First-principles data

We ran HSE06@PBE on SnCdO2 in P4mm and found that its calculated bandgap energy is 1.1 eV.

When AgRbO in I4/mmm, tetragonal (-1% biaxial strain in the (100) plane) is calculated with GLLB-SC, the calculated bandgap energy is 3.6 eV.

Experimentally, unstrained ZnS (β, F-43m) has a band gap of 3.6 eV (0 K). We ran GW (G0W0@LDA) on cubic ZnS (+2% biaxial strain in the (111) plane) and found that its calculated bandgap energy is 2.9 eV.

When ordered Ge0.5Si2.5N4 in I-4, tetragonal is calculated with DFT-LDA, the calculated bandgap energy is 3.7 eV.

Experimentally, AlSb (F-43m) has a band gap of 1.62 eV (300 K). When AlSb in R-3m, rhombohedral is calculated with DFT-LDA, the calculated bandgap energy is 0.0 eV.

When Al2GaAs3 in P3m1, trigonal (+2.4% biaxial strain in the (0001) plane, other dimensions held) is calculated with DFT (PBE), the calculated bandgap energy is 0.5 eV.

When a 2D form of ordered Sn0.5Ge0.5Te is calculated with PBE0@PBE, the calculated bandgap energy is 1.7 eV.

In experiments on unstrained CuAl (body-centered orthorhombic), the band gap is 0 eV (metallic, no gap). We ran DFT (PBE) on CuAl in R-3m, rhombohedral (+1.6% biaxial strain in the (10-10) plane) and found that its calculated bandgap energy is 0.0 eV.

When Sr3SnTi2O9 in P4/mmm is calculated with DFT (PBEsol), the calculated bandgap energy is 1.8 eV.

In experiments on unstrained ZrLi2O3 (C2/c), the smallest direct gap is 5.5 eV (powder, UV-vis diffuse reflectance). We ran DFT (PBE) on m-ZrLi2O3 (+0.5% biaxial strain in the (001) plane) and found that its calculated bandgap energy is 3.9 eV.

Experimentally, unstrained C (diamond, Fd-3m) has a band gap of 5.45 eV (298 K). When C in Fmmm, orthorhombic (+1.5% shear strain between [010] and [001]) is calculated with DFT (r2SCAN), the calculated bandgap energy is 0.0 eV.

We ran DFT (PBEsol) on MoSi2C3 in P3m1 (+1% biaxial strain in the (0001) plane) and found that its calculated bandgap energy is 0.0 eV.

We ran HSE06@PBE on ordered Na0.5Li0.5NbO3 in R3, rhombohedral (at 2 GPa) and found that its calculated bandgap energy is 5.1 eV.

Measurements on unstrained SiC (4H, P63mc) find a band gap of 3.2 eV (300 K). We ran HSE06@PBE on 4H-SiC in P63mc (+0.5% biaxial strain in the (0001) plane) and found that its calculated bandgap energy is 3.2 eV.

When MoReS2Te2 in Imm2 (-1.2% biaxial strain in the (001) plane) is calculated with WC, the calculated bandgap energy is 0.0 eV.

Experiment gives W0.5Mo0.5Se2 (monolayer, P63/mmc) an optical gap of 1.63 eV (monolayer, 12 K, photoluminescence). When ordered W0.5Mo0.5Se2 in Pmma, orthorhombic is calculated with DFT (PBEsol), the calculated bandgap energy is 0.7 eV.

We ran MS2 on ZnPdSr2Si6 in Cm, monoclinic and found that its calculated bandgap energy is 0.0 eV.

In experiments on MgF2 (P42/mnm), the optical gap is 11.8 eV (single crystal). When MgF2 in P6222, hexagonal is calculated with DFT (PBEsol), the calculated bandgap energy is 6.5 eV.

In experiments on unstrained GaP (zinc-blende, F-43m), the band gap is 2.3 eV (indirect). We ran HSEsol on GaP (on the lattice of GaAs) and found that its calculated bandgap energy is 1.7 eV.

Experiment gives SnO2 (phase not stated) a band gap of 3.5 eV (approximate value, undoped n-type). When anatase-type SnO2 in I41/amd is calculated with DFT (PBEsol), the calculated bandgap energy is 1.5 eV.

We ran HSE06@PBE on ordered In0.5Ga0.5AlSe3 in R3, rhombohedral (+1.12% shear strain between [0001] and [1-100]) and found that its calculated bandgap energy is 1.0 eV.

We ran DFT-LDA on NiSi2 in Fm-3m, cubic (+0.75% shear strain between [001] and [110]) and found that its calculated bandgap energy is 0.0 eV.

Experimentally, unstrained PdK2Cl4 (P4/mmm) has an optical gap of 1.83 eV (single crystal, 8 K, optical absorption). We ran DFT (PBEsol) on PdK2Cl4 in P4/mmm, tetragonal (+3.6% biaxial strain in the (100) plane) and found that its calculated bandgap energy is 1.6 eV.

We ran DFT (PBE) on BSb in F-43m and found that its calculated bandgap energy is 0.8 eV.